Simulation summary

## LiPtPd2 [P4/mmm]
HSE06 results
volume: 14.3 Å³ per atom

## Hf2MoPb [P4/mmm]
PBEsol results
volume: 19.9 Å³ per atom

## MgTiO3 (magnesium titanate) [I4/m]
r2SCAN results
density: 2.967 g/cm³
mean distance to the nearest neighbour: 1.868 Å
lattice constant a: 12.96 Å
lattice constant c: 3.201 Å
mean distance from the Mg site to its 5 nearest neighbours: 2.081 Å
expt.: MgTiO3 (R-3): density = 3.91 g/cm³ (single crystal, synthetic crystals, specific gravity)

## ordered Ba0.75Sr0.25NiO2 [Imm2], +0.5% uniaxial strain parallel to [001]
r2SCAN results
energy relative to the unstrained cell: 0.125 meV/atom
uniaxial stress, positive in tension: 0.646 GPa

## LaGa2Si2 [P-3m1]
r2SCAN results
formation energy: -0.41 eV per atom

## ordered Hf0.5Ti0.5Zr2Sn2 [P4/m]
PBEsol results
elastic constant C33: 163.6 GPa
elastic constant C44: 90.89 GPa
Poisson's ratio (Hill average): 0.259
longitudinal speed of sound in a polycrystal: 5.015 km/s
transverse speed of sound in a polycrystal: 2.858 km/s
elastic Debye temperature: 339.6 K

## BaRuGeO6 [P312]
rSCAN results
remark: doubtful: it includes the strain energy of another functional's geometry
formation energy: -1.83 eV per atom

## C14H12O8S4 [P-1], +2% biaxial strain in the (001) plane
HSE06+D3 results
lattice constant a: 6.978 Å
lattice constant b: 8.124 Å
lattice constant c: 8.368 Å
density: 1.617 g/cm³
mean distance to the nearest neighbour: 1.247 Å
shortest distance from C to its first shell of neighbours: 1.087 Å
expt.: C14H12O8S4 (P-1): a = 6.867, b = 7.878, c = 8.434 Å (single crystal, 100 K, single-crystal X-ray diffraction, on the paper's own axes)

## Hf2ZrSiS8 [P-42m]
vdW-DF-cx results
computed band gap: 0.55 eV

## HfSnPt2Se8 [P2/m]
rev-vdW-DF2 results
formation energy: -0.57 eV per atom

## ordered CdSe0.75Te0.25 [Cm]
PBEsol results
computed smallest direct gap: 0.313 eV

## Si2H6O2S [Cmcm]
rVV10 results
formation energy: -0.27 eV per atom

## Ti6AgAu [Pm-3]
LDA results
density of states within about 0.2 eV of the Fermi level: 1.135 states/eV per atom

## Sc4SSeTe4 [R3m]
HSE06 results
computed band gap: 0.65 eV

## TiGa12 [Im-3]
HSE06 results
density of states within about 0.4 eV of the Fermi level: 0.384 states/eV per atom

## NaLi3PtO4 [P1], ordering with Cm symmetry, 54% of pairs unlike
MACE-MPA-0 (machine-learned potential) results
volume: 11.6 Å³ per atom

## LiNi4Sb2 [R-3m]
HSE06 results
density of states within about 0.2 eV of the Fermi level: 0.437 states/eV per atom

## Ti7Te [Fm-3m]
PBEsol results
density of states within about 0.2 eV of the Fermi level: 1.338 states/eV per atom

## YZnPS [R-3m]
PBE0 results
computed band gap: 2.54 eV

## ordered Hf0.125Ti0.875O2 [P1], +1% uniaxial strain parallel to [001]
r2SCAN results
electron effective mass: 1.70 electron masses

## Cs4BiAsO5 [Cm], in the unit cell of Cs4BiSbO5
PBEsol results
onset of strong absorption (10 per μm): 2.757 eV
reflectance at 589 nm: 12.67 %
refractive index at 589 nm: 2.105
extinction coefficient at 589 nm: 0.000
refractive index at 193 nm: 1.716
extinction coefficient at 193 nm: 0.851

## MgCd3Zn2Te6 [P3m1]
PBEsol results
remark: doubtful
mean electronic relative permittivity: 8.253
long-wavelength refractive index (mean over directions): 2.873

## Sc4TeS2 [Cmcm]
PBEsol results
computed band gap: 0.00 eV

## LaMnO3 (lanthanum manganite) [Imma]
PBEsol results
magnetic moment: 0.75 μB per atom